Simulation summary

At the HSE06+D3 level, BrS (Aea2) (external pressure of 6 GPa) shows a calculated smallest valence-to-conduction band gap at the same k-point of 2.966 eV. According to PET-MAD-S 1.6 (machine-learned potential), Ca2In (I4/mmm) has a mean atomic volume of 33.3 Å³ per atom. In experiments on Ca2In (Pnma), the volume is 32.53 Å³/atom (diffraction). According to DFT-r2SCAN, CdMgP4Si2 (I-4) (+2.4% biaxial (001) strain at constant perpendicular cell length) has a calculated Eg of 1.70 eV. At the DFT-PBEsol level, MgSe2Te3Zn4 (R3m) shows an elastic constant C33 of 91.56 GPa, an elastic constant C44 of 17.81 GPa, an isotropic Poisson ratio (VRH) of 0.315, a longitudinal sound velocity vl (polycrystalline) of 3.945 km/s, a shear sound speed (polycrystalline) of 2.052 km/s and a Debye temperature from elastic constants of 229.2 K.